Formula  Symmetry  Case  Functional  Remark  Result  observed
In2Ga3AsP4  Imm2  -  DFT-PBEsol  -  frequency of the lowest Γ-point optical mode (negative values denote imaginary frequencies) 50.76 cm^-1; lattice thermal conductivity at room temperature, averaged over x, y and z 23.18 W/m-K; isotopically pure lattice thermal conductivity κ_pure at room temperature, averaged over x, y and z 23.60 W/m-K  -
In4Co4BiSb3  P-43m  -  DFT-r2SCAN  without LO-TO splitting  top zone-centre optical mode 195 cm^-1  -
RhZrAs  F4̄3m  -  r²SCANh  -  computed band gap 1.89 eV  -
AuZrGe  P6̄m2  -  rev-vdW-DF2  -  ΔEf -0.54 eV atom⁻¹  -
Ga₃AuNi₄  P4/mmm  -  PBEsol+DMFT  -  maximum dynamically screened moment of a d shell in the paramagnetic state 0.059 μB; largest instantaneous d-electron local moment 0.966 μB; quasiparticle mass renormalization 1.275  -
Pt₃TeS₅  Cm  +3% uniaxial strain along [010]  r²SCAN+D3(BJ)  -  V/N 19.8 Å^3/atom  -
Mo3Se4Te2  P-3m1  -  PBEsol+SOC  -  near-Fermi-level density of states (DOS, window half-width ≈ 0.2 eV) 0.338 states/eV per atom  -
InScSe₂  P6₃/mmc  -2% biaxial strain in the (0001) plane  DFT-r2SCAN  -  V/N 24.7 Å^3/atom  -
SnAgNa₂  F4̄3m  -  DFT-PBEsol  without LO-TO splitting  top zone-centre optical mode 194 cm^-1  -
SiSSe  Cmmm  at 4 GPa  PET-MAD-S 1.6+D3(BJ) (machine-learned potential)  -  lattice thermal conductivity at room temperature, averaged over x, y and z 12.38 W/m-K; isotopically pure lattice thermal conductivity κ_pure at room temperature, averaged over x, y and z 13.18 W/m-K  -
GaAgSe₂  P4̄m2  -  DFT-PBEsol  -  V/N 24.3 Å^3/atom  GaAgSe2 (I-42d): volume 24.26 Å³/atom (diffraction)
AgPdY₂  P4/mmm  -  optPBE-vdW  -  elastic constant C33 103.7 GPa; elastic constant C44 30.65 GPa; Poisson's ratio (Voigt–Reuss–Hill average) 0.333; aggregate compressional wave velocity VP 4.045 km s⁻¹; polycrystalline transverse sound velocity 2.026 km s⁻¹; elastic Debye temperature θD 238.0 K  -
HfZr2C3  P3m1  -  WC  -  V/N 16.0 Å^3/atom  -
ordered In₀.₅Al₀.₅N  P3m1  at 2 GPa  DFT-PBEsol  -  frequency of the lowest Γ-point optical mode (negative values denote imaginary frequencies) 140.9 cm^-1; lattice thermal conductivity at room temperature, averaged over x, y and z 94.22 W/m-K; κ_lat ⊥ c at room temperature 102.6 W/m-K; c-axis lattice thermal conductivity at room temperature 77.47 W/m-K; isotopically pure lattice thermal conductivity κ_pure at room temperature, averaged over x, y and z 95.26 W/m-K  -
Mg4SSe2Te  P-4m2  +1.6% uniaxial strain along [110], other dimensions held  DFT (LDA)  -  computed lowest direct bandgap 1.882 eV  -
CuAuPtTi  I4̄m2  -  AM05  -  V/N 14.4 Å^3/atom  -